First-principles data

PtS (P4₂/m), B on the Pt site (site 1 of 3), 1 out of 16
functional: DSH
computed widest DOS gap near the Fermi level EF: 0.611 eV
computed energy of the lowest unoccupied state relative to the highest occupied state: 0.213 eV
total spin moment per cell: 1 Bohr magnetons
highest spin moment of any atom: 0.380 Bohr magnetons
experiment: undoped PtS (P42/mmc): optical gap = 1.4 eV (at an unstated temperature, by diffuse reflectance)

Sr₄PbS₅ (100) surface (I4/mmm), 4.2 Å thick layer
functional: DFT-PBEsol
γ_surf: 0.66 J m⁻²